First-principles data

When GaIn$_3$TeSe$_3$ [P3m1] is calculated with GW (G₀W₀@PBE), the calculated band gap is 0.53 eV.
When SnSi2 [I-4m2] is calculated with HSE06 hybrid DFT, the calculated band gap is 0.90 eV.
We ran revPBE+D3(BJ) on SnSi3O8 [Cmmm] (+2.4% uniaxial strain along [100]) and found that its calculated band gap is 3.36 eV.
We ran PBEsol+D3(BJ) on ordered Na$_{0.5}$Li$_{0.5}$S [P3m1] and found that its calculated band gap is 0.97 eV.
We ran DFT (PBE) on LiI [P63mc] and found that its calculated band gap is 4.49 eV. In the lab, LiI (P63mc) shows an optical gap of 6.12 eV (film, exciton spectrum).
When AlIn3O6 [R3] (-2.4% biaxial strain in the (11-20) plane) is calculated with DFT (PBE), the calculated band gap is 1.67 eV.
We ran HSE06 hybrid DFT on YSc4InN6 [Cm] (+1% biaxial strain in the (100) plane) and found that its calculated band gap is 1.50 eV.
When FeRuBi$_2$O$_6$ [C2/m] (4.5 GPa) is calculated with AM05, the calculated band gap is 0.00 eV.
We ran HSE06@PBE on Ga2CS [P3m1] (+1.2% biaxial strain in the (10-10) plane) and found that its calculated band gap is 1.93 eV.
We ran PBE0@PBE on hexagonal Y$_2$O$_3$ [P$\bar{3}$m1] (biaxial ε$_∥$ = +1%, (11$\bar{2}$0) plane) and found that its calculated band gap is 6.71 eV. As measured, unstrained Y2O3 (Ia-3) has a band gap of 5.6 eV (approximate value).
We ran DFT (PBEsol) on AlSb [F$\bar{4}$3m] and found that its calculated band gap is 1.14 eV. When AlSb (F-43m) is measured, the band gap is 1.6 eV (sphalerite, 298 K).
When 2H delafossite AlCuO$_2$ is calculated with HSE06+D3(BJ), the calculated band gap is 3.33 eV.
When VAlO$_4$ [P$\bar{4}$2$_1$m] (12 GPa) is calculated with PW91, the calculated band gap is 0.88 eV.
We ran HSE06 hybrid DFT on Cd$_2$Zn$_2$SeTe$_3$ [C2] and found that its calculated band gap is 1.76 eV.
We ran PBE+D3(BJ) on Si2GeO6 [C222] (-1.6% biaxial strain in the (001) plane) and found that its calculated band gap is 4.67 eV.
We ran DFT-LDA on hcp Cu [P6$_3$/mmc] (biaxial ε$_∥$ = +1.5%, (10$\bar{1}$0) plane) and found that its calculated band gap is 0.00 eV. Experimentally, unstrained Cu (phase not stated) has a band gap of 0 eV (a metal, no gap).
When MgCu [Pm$\bar{3}$m] (shear strain of +2.25% between the [001] and [110] directions) is calculated with AM05, the calculated band gap is 0.00 eV.
When Pb$_2$Ge$_2$Se$_2$TeS [Pm] (using the Sn$_2$Ge$_2$Se$_2$TeS cell parameters) is calculated with rVV10, the calculated band gap is 0.43 eV.
When GeBiSbTe₄ [R3m] (+2.4% strain applied along the [11̄00] axis) is calculated with rev-vdW-DF2, the calculated band gap is 0.19 eV. Measurements on unstrained GeBiSbTe4 (trigonal, R-3m) find a band gap of 0.2 eV.
We ran DFT (PBEsol) on α-quartz SiO$_2$ (4 GPa) and found that its calculated band gap is 6.07 eV. In the lab, SiO2 (quartz, P3121) at ambient pressure shows a band gap of 9.0 eV (approximate).
When NbTaNa$_2$O$_6$ [Fm$\bar{3}$m] is calculated with BLYP, the calculated band gap is 1.88 eV.
When marcasite-type FeP2 [Pnnm] (+3% biaxial strain in the (001) plane) is calculated with GW (G₀W₀@PBE), the calculated band gap is 0.35 eV. Experiment gives unstrained FeP2 (Pnnm) a band gap of 0.37 eV.
When SrCaW2S6 [P4/mmm] is calculated with MS2, the calculated band gap is 0.00 eV.
We ran SCAN on PbBaSi$_2$O$_6$ [Amm2] and found that its calculated band gap is 3.34 eV.